Computed values

crystal & space group & case & experiment & method & result \\
\hline
tetragonal CHN & - & at a pressure of 3 GPa & CHN (phase I (tetragonal, high-temperature), I4mm) at ambient pressure: a = 4.63, c = 4.34 Å (diffraction) & HSE06+D3 & cell parameter a 3.943 Å; unit-cell parameter c 4.165 Å; density ρ 1.386 g/cm³; average nearest-neighbour interatomic distance 1.105 Å; smallest first-neighbour distance of hydrogen 1.083 Å; largest H–ligand distance in the first coordination shell 1.083 Å \\
CH4N2S & Pmc21 & - & a = 8.519 Å (123 K, diffraction, on the paper's own axes) & HSE06+D3 & cell parameter a 8.459 Å; b-axis lattice constant 5.496 Å; unit-cell parameter c 7.519 Å; density ρ 1.446 g/cm³; average nearest-neighbour interatomic distance 1.139 Å \\
Zn$_{6}$S$_{2}$Te$_{3}$Se & P1 & - & - & HSE & cell parameter a 7.122 Å; b-axis lattice constant 7.138 Å; unit-cell parameter c 7.139 Å; density ρ 5.143 g/cm³; average nearest-neighbour interatomic distance 2.443 Å; smallest first-neighbour distance of sulfur 2.342 Å \\
InBi (indium monobismuthide) & P-6m2 & under uniaxial strain of -2% in the [0001] direction & - & r²SCAN & cell parameter a 3.422 Å; density ρ 9.106 g/cm³; average nearest-neighbour interatomic distance 3.422 Å; smallest first-neighbour distance of indium 3.422 Å; largest In–ligand distance in the first coordination shell 3.519 Å; mean strain normal to the load axis 0.764 % \\
Pt$_{4}$Hf$_{2}$Mg$_{2}$SbAs$_{3}$ & C2 & - & - & r²SCAN & cell parameter a 8.690 Å; b-axis lattice constant 12.39 Å; unit-cell parameter c 6.125 Å; density ρ 10.81 g/cm³; average nearest-neighbour interatomic distance 2.650 Å; lattice angle β of the conventional cell 134.4 degrees \\
InB$_{2}$N$_{3}$ & P6$_{3}$/m & - & - & r2SCAN+rVV10 & cell parameter a 4.880 Å; unit-cell parameter c 6.378 Å; density ρ 4.506 g/cm³; average nearest-neighbour interatomic distance 1.560 Å \\
Ag$_{2}$BaGeSe$_{3}$S & Cm & +1.5% (010) biaxial strain & - & r²SCAN & cell parameter a 8.482 Å; b-axis lattice constant 9.920 Å; unit-cell parameter c 6.566 Å; density ρ 5.430 g/cm³; average nearest-neighbour interatomic distance 2.509 Å; smallest first-neighbour distance of silver 2.593 Å \\
Cu$_{2}$SO$_{3}$ & P2$_{1}$/c & -0.8% (010) biaxial strain & - & r²SCAN & cell parameter a 4.207 Å; b-axis lattice constant 7.336 Å; unit-cell parameter c 9.403 Å; density ρ 5.065 g/cm³; average nearest-neighbour interatomic distance 1.709 Å; smallest first-neighbour distance of sulfur 1.520 Å \\
MoS8TiW2 & No. 156 & +0.8% (0001) biaxial strain & - & r2SCAN+rVV10 & cell parameter a 3.234 Å; unit-cell parameter c 24.62 Å; density ρ 5.716 g/cm³; average nearest-neighbour interatomic distance 2.417 Å; smallest first-neighbour distance of tungsten 2.421 Å; largest W–ligand distance in the first coordination shell 2.422 Å \\
Cr$_{5}$V$_{3}$ & Cmmm & - & - & GGA-PBEsol & cell parameter a 5.724 Å; b-axis lattice constant 8.087 Å; unit-cell parameter c 4.041 Å; density ρ 7.329 g/cm³; average nearest-neighbour interatomic distance 2.470 Å \\
PbTi$_{5}$ & Cmmm & +0.5% (001) biaxial strain & - & r²SCAN & cell parameter a 4.119 Å; b-axis lattice constant 13.30 Å; unit-cell parameter c 4.008 Å; density ρ 6.755 g/cm³; average nearest-neighbour interatomic distance 2.851 Å; smallest first-neighbour distance of titanium 2.840 Å \\
Ir3Ni2GeSi4 & Amm2 & - & - & r²SCAN & cell parameter a 2.783 Å; b-axis lattice constant 3.647 Å; unit-cell parameter c 27.70 Å; density ρ 10.38 g/cm³; average nearest-neighbour interatomic distance 2.408 Å \\
Al4SiC4 & P63mc & -2% biaxial strain in the (0001) plane & unstrained Al4SiC4 (hexagonal, P63mc): density = 3.03 g/cm³; unstrained Al4SiC4 (hexagonal, P63mc): a = 3.281, c = 21.67 Å (XRD) & HSE & cell parameter a 3.204 Å; unit-cell parameter c 21.79 Å; density ρ 3.156 g/cm³; average nearest-neighbour interatomic distance 1.920 Å; smallest first-neighbour distance of aluminum 1.881 Å; largest Al–ligand distance in the first coordination shell 2.111 Å \\
PtPdY$_{3}$La$_{2}$ & P-1 & -0.75% (001) biaxial strain & - & r²SCAN & cell parameter a 6.600 Å; b-axis lattice constant 7.483 Å; unit-cell parameter c 8.831 Å; density ρ 7.087 g/cm³; average nearest-neighbour interatomic distance 2.915 Å; smallest first-neighbour distance of yttrium 2.839 Å \\
HfAg$_{3}$F$_{7}$ & Cm & under uniaxial strain of -1.2% in the [100] direction & - & r²SCAN & cell parameter a 7.622 Å; b-axis lattice constant 7.600 Å; unit-cell parameter c 6.217 Å; density ρ 6.717 g/cm³; average nearest-neighbour interatomic distance 2.127 Å; smallest first-neighbour distance of silver 2.270 Å \\
Al$_{2}$GaInN$_{4}$ & C2/m & - & - & HSE & cell parameter a 9.988 Å; b-axis lattice constant 2.992 Å; unit-cell parameter c 5.222 Å; density ρ 6.362 g/cm³; average nearest-neighbour interatomic distance 2.052 Å; lattice angle β of the conventional cell 99.92 degrees \\
Fe4CoPd2Ni & I4/mmm & -1.2% biaxial strain in the (001) plane & - & GGA-PBEsol & cell parameter a 5.087 Å; unit-cell parameter c 7.363 Å; density ρ 9.652 g/cm³; average nearest-neighbour interatomic distance 2.544 Å; smallest first-neighbour distance of palladium 2.544 Å; largest Pd–ligand distance in the first coordination shell 2.574 Å \\
La2MoO6 & I-42m & at 12 GPa & La2MoO6 (I-42m) at ambient pressure: a = 4.089, c = 15.99 Å (diffraction) & r²SCAN & cell parameter a 4.106 Å; unit-cell parameter c 16.08 Å; density ρ 5.754 g/cm³; average nearest-neighbour interatomic distance 2.018 Å; smallest first-neighbour distance of oxygen 1.752 Å; largest O–ligand distance in the first coordination shell 2.351 Å \\
Ni$_{4}$W$_{3}$NbGe$_{4}$ & Pm & +0.75% (001) biaxial strain & - & r²SCAN & cell parameter a 6.293 Å; b-axis lattice constant 3.655 Å; unit-cell parameter c 7.139 Å; density ρ 11.83 g/cm³; average nearest-neighbour interatomic distance 2.423 Å; smallest first-neighbour distance of nickel 2.298 Å \\
FeCo2Ge & P4/mmm & +1.6% biaxial strain in the (001) plane & - & GGA-PBEsol & cell parameter a 3.993 Å; unit-cell parameter c 2.867 Å; density ρ 8.948 g/cm³; average nearest-neighbour interatomic distance 2.458 Å; smallest first-neighbour distance of germanium 2.458 Å; largest Ge–ligand distance in the first coordination shell 2.458 Å \\
Ni$_{3}$Fe$_{2}$Ge & P-3m1 & at a pressure of 1.5 GPa & - & GGA-PBEsol & cell parameter a 3.961 Å; unit-cell parameter c 9.828 Å; density ρ 8.965 g/cm³; average nearest-neighbour interatomic distance 2.349 Å; smallest first-neighbour distance of iron 2.313 Å; largest Fe–ligand distance in the first coordination shell 2.685 Å \\
GaTa$_{3}$C$_{2}$ & P6$_{3}$/mmc & - & - & r²SCAN & cell parameter a 3.097 Å; unit-cell parameter c 19.00 Å; density ρ 13.39 g/cm³; average nearest-neighbour interatomic distance 2.299 Å \\
Hg$_{3}$MgS$_{4}$ & R3m & +1.6% (0001) biaxial strain & - & HSE & cell parameter a 4.219 Å; unit-cell parameter c 39.95 Å; density ρ 6.101 g/cm³; average nearest-neighbour interatomic distance 2.537 Å; smallest first-neighbour distance of magnesium 2.454 Å; largest Mg–ligand distance in the first coordination shell 2.519 Å \\
C2H3N & P21/c & at 1.5 GPa & C2H3N (P21/c): a = 4.102, b = 8.244, c = 7.97 Å (single crystal, 201 K, single-crystal X-ray diffraction, on the paper's own axes) & r2SCAN+D3(BJ) & cell parameter a 3.715 Å; b-axis lattice constant 7.735 Å; unit-cell parameter c 7.412 Å; density ρ 1.291 g/cm³; average nearest-neighbour interatomic distance 1.111 Å; smallest first-neighbour distance of carbon 1.089 Å \\